Computed values

[DFT (r2SCAN)] ordered CsMg₀.₅Zn₀.₅F₃ (Fm3̄m, #225): lattice parameter a = 8.403 Å
[DFT (PBE)] Mg2CdZnO4 (P4/mmm): lattice parameter a = 4.455 Å, lattice parameter c = 4.456 Å
[PBE+D3(BJ)] HfSnSe₃Te (P3m1, #156), Cl_Se center (site 1 of 3), 3.7% Cl-doped: lattice parameter a = 3.821 Å, lattice parameter c = 12.43 Å, mean distance between the dopant and its 3 nearest neighbours = 2.820 Å, volume change per atom = 0.290 %
[DFT-LDA] Li₄Rh₂HgSi (R3m, #160), Ge_Si center, 1 in every 4 substituted: lattice parameter a = 4.175 Å, lattice parameter c = 20.87 Å, mean distance between the dopant and its 8 nearest neighbours = 2.522 Å, volume change per atom = 0.731 %
[DFT (PBEsol)] ordered Sr₀.₅Ca₀.₅TiO₃ (I4̄2m, #121): lattice parameter a = 5.407 Å, lattice parameter c = 7.809 Å, mass density = 4.646 g/cm3, average nearest-neighbor distance = 2.057 Å, minimum interatomic distance = 1.949 Å
[DFT (PBE)] ordered AlP₀.₂₅As₀.₅Sb₀.₂₅ (P3m1, #156), Sn_P center, 1 in every 4 substituted: lattice parameter a = 4.109 Å, lattice parameter c = 13.64 Å, mean distance between the dopant and its 4 nearest neighbours = 2.609 Å, volume change per atom = 2.270 %
[DFT (PBEsol)] Zn3S2Se (P3m1): lattice parameter a = 3.854 Å, lattice parameter c = 9.450 Å
[DFT (PBEsol)] wolframite-type ScNbO₄ (P2/c, #13): lattice parameter a = 4.805 Å, b = 5.656 Å, lattice parameter c = 5.068 Å, mass density = 4.869 g/cm3, average nearest-neighbor distance = 1.938 Å, lattice parameter β (conventional cell) = 91.12 degrees
[DFT (r2SCAN)] MgS₂ (R3̄m, #166): lattice parameter a = 3.943 Å, lattice parameter c = 13.72 Å, mass density = 2.385 g/cm3, average nearest-neighbor distance = 2.257 Å, minimum interatomic distance = 2.089 Å
[DFT (PBEsol)] ScBi₂SbTe₆, Ga_Bi center (site 2 of 2) in a sheet, 1 in every 4 substituted: lattice parameter a = 4.207 Å, b = 7.339 Å, thickness excluding van der Waals radii = 7.507 Å, mean distance between the dopant and its 6 nearest neighbours = 3.088 Å, relative change in area per atom = -1.885 %
[DFT (r2SCAN)] NbW₂Mo₂C₅ (P3m1, #156), Fe_W center (site 2 of 2), 1 in every 8 substituted: lattice parameter a = 2.926 Å, lattice parameter c = 14.15 Å, mean distance between the dopant and its 6 nearest neighbours = 2.159 Å, volume change per atom = -0.990 %
[DFT (r2SCAN)] HfTiN2 (Pmmn), V substituting for Ti, 1 in 8: lattice parameter a = 3.043 Å, b = 5.290 Å, lattice parameter c = 5.232 Å, mean distance between the dopant and its 6 nearest neighbours = 2.152 Å, volume change per atom = -0.570 %
[DFT (PBE)] ordered Hf₀.₇₅Zr₀.₂₅O₂ (I4̄2m, #121): lattice parameter a = 5.101 Å, lattice parameter c = 10.47 Å
[rVV10] β-PbO (Pbcm): lattice parameter a = 5.918 Å, b = 5.564 Å, lattice parameter c = 4.852 Å, mass density = 9.278 g/cm3, average nearest-neighbor distance = 2.284 Å, average distance from O to its 4 nearest neighbors = 2.409 Å; vs expt.: a = 5.876, b = 5.476, c = 4.743 Å (diffraction, on the paper's own axes), density 9.63 g/cm³ (massicot)
[DFT (PBEsol)] MnB₂ (P6/mmm, #191), O_B center, 1 in every 16 substituted: lattice parameter a = 2.992 Å, lattice parameter c = 2.894 Å, mean distance between the dopant and its 3 nearest neighbours = 1.689 Å, volume change per atom = 1.604 %
[DFT (PBE)] wurtzite AlAs (P6₃mc, #186): lattice parameter a = 4.045 Å, lattice parameter c = 6.646 Å, mass density = 3.594 g/cm3, average nearest-neighbor distance = 2.479 Å, minimum interatomic distance = 2.479 Å; vs expt.: AlAs (zincblende, F-43m): density 3.76 g/cm³ (calculated from lattice parameter)
[DFT (PBEsol)] MoNiP (P6̄2m, #189), Pt_Ni center, 1 in every 9 substituted: lattice parameter a = 5.826 Å, lattice parameter c = 3.753 Å, mean distance between the dopant and its 12 nearest neighbours = 2.631 Å, volume change per atom = 2.054 %
[DFT (PBEsol)] Cu₂O (R3̄m, #166): lattice parameter a = 6.344 Å, lattice parameter c = 10.26 Å
[DFT (PBEsol)] Ta₂NbGe₄Si₂ (C222, #21): lattice parameter a = 4.888 Å, b = 8.458 Å, lattice parameter c = 6.684 Å, mass density = 9.632 g/cm3, average nearest-neighbor distance = 2.604 Å, minimum interatomic distance = 2.592 Å
[PBE+D3(BJ)] W3MoS6Se2 (Cm): lattice parameter a = 12.37 Å, b = 3.187 Å, lattice parameter c = 11.03 Å, mass density = 7.699 g/cm3, average nearest-neighbor distance = 2.424 Å, lattice parameter β (conventional cell) = 98.41 degrees
[PBE+D3(BJ)] NbS₂ (P3̄m1, #164): lattice parameter a = 3.317 Å, lattice parameter c = 5.723 Å, mass density = 4.783 g/cm3, average nearest-neighbor distance = 2.467 Å, average spacing between adjacent layers = 5.723 Å; vs expt.: NbS2 (P-3m1): a = 3.42, c = 5.938 Å (film, 293 K, synchrotron powder XRD); NbS2 (phase not stated): density 4.4 g/cm³
[DFT (PBE)] fcc LaH₃: lattice parameter a = 5.563 Å, mass density = 5.476 g/cm3, average nearest-neighbor distance = 2.409 Å, minimum interatomic distance = 2.409 Å; vs expt.: a = 5.604 Å (cubic, 298 K, extrapolated from high temperature data), density 5.36 g/cm³ (cubic, 298 K)
[DFT (PBEsol)] ZrSiC₂ (R3m, #160), B_C center (next to 1 Si), ε_biaxial = +3.6%, strain plane (0001) in the ordered-cell basis, doping level 1/14: lattice parameter a = 3.402 Å, lattice parameter c = 16.66 Å, average distance from the impurity site to its closest neighbour = 1.974 Å, volume change per atom = 0.837 %
[DFT (PBEsol)] TiNbAlC (P3̄m1, #164), Zn_Al center, 12.5% Zn-doped: lattice parameter a = 3.065 Å, lattice parameter c = 13.76 Å, mean distance between the dopant and its 12 nearest neighbours = 2.964 Å, volume change per atom = 0.012 %